orthorhombic TiPtSi (#62), (010)-oriented surface, 7.6 Å film; optB88-vdW; E_vac − E_F: 4.56 eV
monoclinic IrPtNi2Si4 (#6), neutral point defect Ni_i, 32-atom cell; LDA; mean density of states in a window of roughly ±0.4 eV centred on E_F: 0.263 states/eV per atom
Mn2Pt2SnSb (R3m), Cr substituting for Mn (site 1 of 2), 25% Cr; PBEsol; lattice parameter a: 4.326 Å; unit-cell parameter c: 21.20 Å; average bond length at the dopant site (4 nearest neighbors): 2.656 Å; lattice volume change on a per-atom basis: -0.048 %
tetragonal Li2ZrSiO5 (#129); MACE-MPA-0 (machine-learned potential); K_0: 122 GPa
triclinic Hf3SnGe2Si2O16 (#1); MACE-MPA-0 (machine-learned potential); formation energy per atom: -2.66 eV atom⁻¹
monoclinic Ti5VN6 (#12), (100)-oriented surface, 6.3 Å film; LDA; surface energy: 1.61 J/m²
α-tin(II) oxide, point defect N_O, under +1.2% of biaxial strain in the (001) plane, 25% N; r2SCAN+rVV10; mean density of states in a window of roughly ±0.4 eV centred on E_F: 0.190 states/eV per atom
trigonal InAl2N3 (#156), point defect Pb_Al (site 2 of 4), 25% Pb; r2SCAN; lattice parameter a: 3.319 Å; unit-cell parameter c: 17.06 Å; average bond length at the dopant site (4 nearest neighbors): 2.362 Å; lattice volume change on a per-atom basis: 12.51 %
Ga2AlP2Sb, (11-20) film, about 8 Å thick (on the ordered crystal's own axes); PBEsol; lattice parameter a: 6.947 Å; lattice parameter b: 9.841 Å; avg. NN distance r_NN: 2.388 Å; vertical distance between the top and bottom atoms: 7.230 Å
orthorhombic ordered Hf0.5Ti0.5N (#59), (001)-oriented surface, 5.3 Å film; LDA; mean density of states in a window of roughly ±0.2 eV centred on E_F: 0.385 states/eV per atom
SrCu2O3 (Cmmm), (100) surface, 8.0 Å film; PBE (remark: doubtful: the gap is so narrow that the bands may be crossed or inverted); theoretical E_g: 0.02 eV
CaPd2P2 (I4/mmm), (100) surface, 8.2 Å film; PBEsol; avg. NN distance r_NN: 2.424 Å; slab thickness d between the centres of the outermost atoms: 6.364 Å; minimum interatomic distance: 2.160 Å
wurtzite cadmium monosulfide, point defect P_S, 1 in 18; PBEsol (remark: doubtful); total spin magnetic moment of the cell: 0.391 μ_B; largest on-site spin moment: 0.070 μ_B
tetragonal silicon(IV) sulfide; PBE; lattice parameter a: 5.651 Å; unit-cell parameter c: 8.715 Å; density ρ: 2.201 g cm⁻³; avg. NN distance r_NN: 2.154 Å; minimum interatomic distance: 2.154 Å; vs expt.: a = 5.42, c = 8.718 Å (X-ray diffraction); SiS2 (orthorhombic, Ibam): density 2.02 g/cm³
monoclinic ordered Sb2Se0.5S0.5Te2 (#6); PET-MAD-S 1.6 (machine-learned potential); Voigt–Reuss–Hill shear modulus: 11.87 GPa; modulus of elasticity (Hill average): 29.62 GPa; ω_max(Γ) of the simulation cell: 240.6 cm^-1; alloy formation enthalpy from the P21/m parent compounds Sb2SeTe2 and Sb2STe2: 1.039 meV atom⁻¹; Voigt-Reuss-Hill Poisson ratio ν_VRH: 0.247; v_L (polycrystal): 2.490 km s⁻¹
monoclinic ordered ZrSSe0.5Te0.5 (#6), 2D slab, 1 layer; PBE+D3(BJ); theoretical E_g: 0.00 eV
tetragonal ordered Ca0.5Sr0.5O2 (#97), (100)-oriented surface, 4.9 Å film; PBEsol; avg. NN distance r_NN: 1.792 Å; slab thickness d between the centres of the outermost atoms: 3.347 Å; minimum interatomic distance: 1.489 Å
rhombohedral CdSnSbBi (#160), (11-20)-oriented surface, 4.7 Å film; PBEsol; VBM depth below vacuum: 4.72 eV
trigonal Mg2CdZn3S3Se3 (#157); r2SCAN+rVV10; theoretical E_g: 1.94 eV
orthorhombic MgSiN2 (Pna21), (100) surface, 13.3 Å film; PBE; VBM depth below vacuum: 4.78 eV
monoclinic ordered In0.2Ga0.2Al0.6Sb (#8); PBEsol; formation energy per atom: -0.10 eV atom⁻¹
monoclinic ordered In0.4Ga0.6P (#8); PBE; lattice parameter a: 13.30 Å; lattice parameter b: 4.012 Å; unit-cell parameter c: 9.857 Å; lattice parameter β (conventional cell): 119.3 °
orthorhombic ordered Mg2Ge0.5Si0.5O4 (#46), point defect Ag_Mg (site 1 of 4), 1 in 8; MACE-MPA-0 (machine-learned potential); substitution energy: 6.28 eV
monoclinic BiSb3Se3Te3 (#8), point defect Br_Se (next to 6 Sb), 1 in 9; HSEsol; theoretical HOMO-LUMO energy gap ΔE_HL: 0.000 eV